Crystal & Space group & Case & Method & Remark & Result & expt. \\
\hline
cubic NbHfSrPbO6 & F-43m & - & DFT (PBE) & - & density of states within about 0.2 eV of the Fermi level 0.360 states/eV per atom & - \\
B2 MgAu & Pm-3m & - & WC & - & density of states within about 0.2 eV of the Fermi level 0.289 states/eV per atom; mean Fermi velocity 13.35 10⁵ m/s & - \\
orthorhombic AgNbZrLi & Pmm2 & - & PBEsol+D3(BJ)-ATM & - & density of states within about 0.2 eV of the Fermi level 0.847 states/eV per atom & - \\
Ni3Pd & P63/mmc & - & DFT (PBE) & doubtful & density of states within about 0.2 eV of the Fermi level 2.045 states/eV per atom & - \\
InPN2 & P3m1 & - & vdW-DF-C09 & - & density of states within about 0.2 eV of the Fermi level 0.212 states/eV per atom; mean Fermi velocity 4.834 10⁵ m/s & - \\
rhombohedral GeSi4C5 & R3m & under an applied pressure of 3 GPa & rev-vdW-DF2 & - & density of states within about 0.2 eV of the Fermi level 0.167 states/eV per atom & - \\
cubic PbAg2Li & Fm-3m & - & DFT (r2SCAN) & - & density of states within about 0.2 eV of the Fermi level 0.239 states/eV per atom; mean Fermi velocity 10.87 10⁵ m/s & - \\
hexagonal Al7Ni & P-6m2 & - & DFT (PBEsol) & - & density of states within about 0.2 eV of the Fermi level 0.395 states/eV per atom & - \\
tetragonal PdRuGe & P4/nmm & +3% equibiaxial strain in (001) & DFT (PBEsol) & - & density of states within about 0.2 eV of the Fermi level 1.289 states/eV per atom; largest spin moment on one atom 0.000 μB & - \\
hexagonal SnAgAu2 & P-6m2 & - & DFT (PBE) & - & density of states within about 0.2 eV of the Fermi level 0.313 states/eV per atom; mean Fermi velocity 11.10 10⁵ m/s & - \\
NbBGe2 & R3m & - & DFT (PBEsol) & - & density of states within about 0.2 eV of the Fermi level 0.326 states/eV per atom; mean Fermi velocity 6.590 10⁵ m/s & - \\
orthorhombic Al2CuAg2 & Immm & +1% equibiaxial strain in (001) & DFT (r2SCAN) & - & density of states within about 0.2 eV of the Fermi level 0.287 states/eV per atom & - \\
GeSSe & - & sheet & PBEsol+SOC & - & density of states within about 0.2 eV of the Fermi level 0.155 states/eV per atom & - \\
rhombohedral Ni3CoSi4 & R3 & - & DFT (LDA) & - & density of states within about 0.2 eV of the Fermi level 0.261 states/eV per atom & - \\
rhombohedral Ta2VTi2C5 & R-3m & -1.5% equibiaxial strain in (0001) & DFT (PBE) & - & density of states within about 0.2 eV of the Fermi level 0.323 states/eV per atom; energy relative to the unstrained cell 8.972 meV/atom; mean in-plane stress, positive in tension -9.390 GPa & - \\
cubic Ti4C3N & Pm-3m & uniaxial [001] strain of +3% & PBE+D2 & - & density of states within about 0.2 eV of the Fermi level 0.228 states/eV per atom; energy relative to the unstrained cell 12.07 meV/atom; uniaxial stress, positive in tension 12.59 GPa & - \\
WZr3Si4 & Pm & on the lattice of WTi3Si4 & DFT (r2SCAN) & - & density of states within about 0.2 eV of the Fermi level 0.413 states/eV per atom & - \\
tetragonal Hf3Ge2 & P4/mbm & uniaxial [110] strain of +1.2% & DFT (PBEsol) & - & density of states within about 0.2 eV of the Fermi level 0.683 states/eV per atom; energy relative to the unstrained cell 1.775 meV/atom; uniaxial stress, positive in tension 2.362 GPa & - \\
cubic AuK2PCl6 & Fm-3m & - & DFT (r2SCAN) & - & density of states within about 0.2 eV of the Fermi level 0.068 states/eV per atom & - \\
trigonal HgSrBaAs2 & P3m1 & - & PBE+D3 & doubtful & density of states within about 0.2 eV of the Fermi level 0.109 states/eV per atom & - \\
trigonal WRuN2 & P3m1 & - & DFT (PBEsol) & - & density of states within about 0.2 eV of the Fermi level 0.602 states/eV per atom; mean Fermi velocity 3.547 10⁵ m/s & - \\
cubic titanium monocarbide (TiC) & Fm-3m & using the TiN cell parameters & DFT (PBEsol) & - & density of states within about 0.2 eV of the Fermi level 0.144 states/eV per atom; shear modulus (Hill average) 217.8 GPa; Young's modulus (Hill average) 538.1 GPa; elastic constant C11 715.0 GPa; elastic constant C12 150.7 GPa; elastic constant C44 183.0 GPa & unstrained TiC (Fm-3m): Young's modulus 450 GPa (fibre), C11 512 GPa (single crystal), C44 178.8 GPa; unstrained TiC (NaCl structure, Fm-3m): C12 113 GPa; unstrained TiC (face centered cubic, Fm-3m): shear modulus 186 GPa \\
hexagonal NiFe & P-6m2 & - & rVV10 & - & density of states within about 0.2 eV of the Fermi level 0.929 states/eV per atom; mean Fermi velocity 3.136 10⁵ m/s; spin polarisation near the Fermi level -54.05 %; largest spin moment on one atom 2.475 μB & Fe0.5Ni0.5 (alloy, Fm-3m): ordered moment 2.6 μB (for Fe, neutron diffraction and magnetometry) \\
Ni2AsSb & P-6m2 & +1.5% uniaxial strain along [11-20] & DFT (PBEsol) & - & density of states within about 0.2 eV of the Fermi level 0.546 states/eV per atom; mean Fermi velocity 5.679 10⁵ m/s; energy relative to the unstrained cell 1.458 meV/atom; uniaxial stress, positive in tension 1.892 GPa & - \\
hexagonal GaHg3 & P6_3/mmc & - & DFT (r2SCAN) & - & density of states within about 0.2 eV of the Fermi level 0.338 states/eV per atom & - \\
cubic Hg2GaK & F-43m & - & SCAN & - & density of states within about 0.2 eV of the Fermi level 0.437 states/eV per atom; mean Fermi velocity 8.490 10⁵ m/s & - \\
LiAuTaCl6 & R3 & at 1.5 GPa & DFT (LDA) & - & density of states within about 0.2 eV of the Fermi level 0.614 states/eV per atom & - \\
rutile MoO2 & P42/mnm & started as rutile & DFT (PBEsol) & doubtful & density of states within about 0.2 eV of the Fermi level 0.394 states/eV per atom; spin polarisation near the Fermi level 45.04 % & - \\
hexagonal Pd5La & P6/mmm & using the LaCo5 cell parameters & DFT (PBEsol) & - & density of states within about 0.2 eV of the Fermi level 0.592 states/eV per atom & - \\
wurtzite manganese mononitride & - & +2% equibiaxial strain in (0001) & WC & - & density of states within about 0.2 eV of the Fermi level 0.795 states/eV per atom; mean Fermi velocity 2.931 10⁵ m/s; spin polarisation near the Fermi level -48.72 %; largest spin moment on one atom 1.052 μB & unstrained MnN (theta-MnN, tetragonally distorted NaCl type, I4/mmm): ordered moment 3.3 μB (for Mn, 300 K, neutron powder diffraction) \\
tetragonal CdZnO2 & P4/mmm & - & DFT (PBEsol) & doubtful & density of states within about 0.2 eV of the Fermi level 0.043 states/eV per atom & - \\
tetragonal ZrNbPb2O6 & P4/mmm & -4.5% equibiaxial strain in (001) & DFT (PBE) & - & density of states within about 0.2 eV of the Fermi level 0.342 states/eV per atom; mean in-plane stress, positive in tension -19.07 GPa & - \\